Simulation summary

| formula | symmetry | system | method | remark | result | measured |
|---|---|---|---|---|---|---|
| monoclinic Bi2 Sb1 Sc6 Te3 | C2/m, #12 | (001) biaxial strain, ε∥ = -4.5%, ε⊥ = 0 | DFT-PBEsol | - | DOS near EF (about ±0.4 eV) 0.480 states/eV per atom; E(ε) − E(0) 51.77 meV/atom; average in-plane stress (tensile positive) -8.094 GPa | - |
| tetragonal NaLaTi₂O₆ (sodium lanthanum titanate) | P4/mmm, #123 | uniaxially strained by +0.8% along [110] | DFT-r2SCAN | - | volume per atom 11.7 Å³ per atom | - |
| tetragonal Co1 Ti5 Zn4 | P4/mmm, #123 | - | r2SCAN+rVV10 | - | volume per atom 14.6 Å³ per atom | - |
| monoclinic Ag1 Au8 Pb2 | C2/m, #12 | - | BLYP | - | DOS near EF (about ±0.4 eV) 0.311 states/eV per atom | - |
| orthorhombic Ag₂SiO₃ (silver metasilicate) | P2₁2₁2₁, #19 | uniaxially strained by +0.8% along [010] | DFT-r2SCAN | - | a-axis lattice constant 4.542 angstrom; unit-cell parameter b 7.038 angstrom; c-axis length 10.10 angstrom; theoretical density 6.005 g cm⁻³; nearest-neighbor distance averaged over all atoms 1.821 angstrom; shortest Ag nearest-neighbour distance 2.144 angstrom | Ag2SiO3 (P212121): a = 4.527, b = 7.108, c = 9.959 Å (diffraction, on the paper's own axes); unstrained Ag2SiO3 (orthorhombic, P212121): density = 6.07 g/cm³ |
| cubic Ba₂AlNbO₆ (barium aluminum niobate) | Fm3̄m, #225 | (111) in-plane biaxial strain of +1% | DFT-r2SCAN | - | volume per atom 12.9 Å³ per atom | - |
| triclinic Ni1 Rh1 Ta5 V1 | P1, #1 | P1 ordering, 58% unlike pairs | HISS | doubtful: it includes the strain energy of another functional's geometry | energy difference ΔE with respect to the Pmm2 ordered configuration 0.294 meV/atom | - |
| La4PTe2Se | P2/m | on the lattice of La4PTe2S | DFT-r2SCAN | - | nearest-neighbor distance averaged over all atoms 3.032 angstrom; average of the 6 shortest interatomic distances from the Se site 3.029 angstrom | - |
| rhombohedral C3 Ge7 Si4 | R3m, #160 | (0001) in-plane biaxial strain of +2.4% | DFT-PBEsol | - | volume per atom 17.7 Å³ per atom | - |
| tetragonal Fe1 Nb4 Ta3 | P4/mmm, #123 | ferromagnetic order | WC | - | net magnetization 0.06 μB/atom | - |
| cubic Ir3 Ru1 | Pm3̄m, #221 | using the FeIr₃ cell parameters | PET-OMat-S (machine-learned potential) | - | longitudinal wave velocity of the polycrystalline aggregate 5.912 km/s; transverse sound velocity vt of the polycrystalline aggregate 3.459 km/s; Debye characteristic temperature from elastic data 474.8 K | - |
| tetragonal C4 N4 Ni1 Zn1 | P4₂/mcm, #132 | - | DFT-HSE06 | - | calculated Eg (direct) 5.401 eV | - |